| crystal | symmetry | case | functional | remark | volume per atom [Å^3/atom] | lab value |
|---|---|---|---|---|---|---|
| Sc$_{2}$YAlAs$_{4}$ | Pmmm, orthorhombic | P = 5 GPa | MACE-MPA-0 (machine-learned potential) | - | 20.1 | - |
| CoNi$_{2}$Cu | I$\bar{4}$m2, tetragonal | - | EAM (force field) | - | 11.2 | - |
| FeNiB | Ima2, orthorhombic | - | PET-OMat-S (machine-learned potential) | - | 8.9 | - |
| palladium | Im$\bar{3}$m, cubic | - | AM05 | - | 14.6 | Pd (Fm-3m): volume = 14.71 Å³/atom (diffraction) |
| tetragonal Be$_{12}$Ti | - | biaxial ε$_{∥}$ = +0.75%, (100) plane | DFT-PBE | - | 8.7 | - |
| ordered InGa$_{0.5}$Al$_{0.5}$S$_{3}$ | Cm, monoclinic | - | DFT-PBE | - | 21.7 | - |
| ordered Hf$_{0.5}$Ti$_{0.5}$O$_{2}$ | Pmmn, orthorhombic | P = 4 GPa | DFT-PBEsol | - | 10.0 | - |
| SrCaHfSnO$_{6}$ | F$\bar{4}$3m, cubic | - | DFT-PBEsol | - | 13.4 | - |
| Rh2S3 | R-3c | at 3 GPa | DFT (r2SCAN) | - | 16.1 | Rh2S3 (Pbcn) at ambient pressure: volume = 15.54 Å³/atom (diffraction) |
| Cd$_{2}$WGeO$_{6}$ | R3, rhombohedral | - | PET-MAD-S 1.6 (machine-learned potential) | - | 12.8 | - |
| ordered InSb$_{0.5}$As$_{0.5}$ | P$\bar{4}$m2, tetragonal | biaxial ε$_{∥}$ = +3%, (001) plane | DFT-PBEsol | - | 31.8 | - |
| Cu$_{2}$Br$_{3}$ | R$\bar{3}$c, rhombohedral | - | DFT-PBE | doubtful | 22.7 | - |
| rock salt zirconium mononitride | - | P = 6 GPa | TPSS | - | 11.8 | ZrN (Fm-3m) at ambient pressure: volume = 11.99 Å³/atom (diffraction) |
| hcp magnesium metal | - | biaxial ε$_{∥}$ = +2%, (0001) plane | PW91 | - | 23.6 | unstrained Mg (P63/mmc): volume = 23.79 Å³/atom (diffraction) |
| ordered Cd$_{0.5}$Zn$_{0.5}$S$_{0.5}$Se$_{0.5}$ | P3m1, trigonal | biaxial ε$_{∥}$ = +1.5%, (0001) plane | PET-MAD-S 1.6 (machine-learned potential) | - | 24.5 | - |
| SiGe3O8 | C2 | -1% uniaxial strain along [010] | DFT (r2SCAN) | - | 14.4 | - |
| In | Im-3m | - | DFT (LDA) | - | 24.7 | In (I4/mmm): volume = 25.49 Å³/atom (diffraction) |
| sinoite (disilicon dinitride oxide) | - | - | DFT-PBE | - | 12.3 | volume = 11.82 Å³/atom (diffraction) |
| β-gallium(II) sulfide | P6$_{3}$/mmc, hexagonal | biaxial ε$_{∥}$ = +4.5%, (0001) plane | PBE+D3 | - | 23.5 | unstrained GaS (P63/mmc): volume = 21.57 Å³/atom (diffraction) |
| CuZn$_{2}$AlS$_{4}$ | I$\bar{4}$2m, tetragonal | - | DFT-PBEsol | - | 18.7 | - |
| CuInIr4O8 | F-43m | - | SevenNet-0 (machine-learned potential) | - | 12.4 | - |
| ordered MoSe$_{0.25}$Te$_{1.75}$ | Pm, monoclinic | - | rev-vdW-DF2 | - | 24.8 | - |
| Sc$_{2}$Ge$_{2}$Te$_{5}$ | P$\bar{3}$m1, trigonal | -0.5% [1$\bar{1}$00] uniaxial strain | rev-vdW-DF2 | - | 28.5 | - |
| ordered HfGe$_{0.5}$Si$_{1.5}$ | C2, monoclinic | - | SevenNet-0 (machine-learned potential) | - | 16.5 | - |
| Hf$_{2}$Ti$_{2}$VN$_{5}$ | I4/mmm, tetragonal | P = 16 GPa | PET-OMat-S (machine-learned potential) | - | 9.9 | - |
| ZrSi$_{4}$N$_{5}$ | R$\bar{3}$m, rhombohedral | - | MACE-MPA-0 (machine-learned potential) | - | 11.3 | - |
| beta-silicon nitride | P6$_{3}$/m, hexagonal | P = 8 GPa | PET-OMat-S (machine-learned potential) | - | 10.3 | Si3N4 (P63/m) at ambient pressure: volume = 10.39 Å³/atom (200 K, diffraction) |
| yttrium(III) oxide | P6/mmm, hexagonal | - | MACE-MPA-0 (machine-learned potential) | - | 19.1 | Y2O3 (Ia-3): volume = 14.91 Å³/atom (diffraction) |
| ordered MoS$_{0.25}$SeTe$_{0.75}$ | P3m1, trigonal | biaxial ε$_{∥}$ = +3%, (0001) plane | r2SCAN+rVV10 | - | 23.1 | - |
| Li$_{2}$AlBZrO$_{6}$ | R3m, rhombohedral | - | DFT-PBE | - | 13.4 | - |
| Zn$_{3}$GeO$_{4}$ | R3m, rhombohedral | - | rev-vdW-DF2 | - | 12.6 | - |
| ordered InTe$_{0.375}$Se$_{0.375}$S$_{0.25}$ | Pm, monoclinic | - | PBE+D3(BJ) | - | 30.7 | - |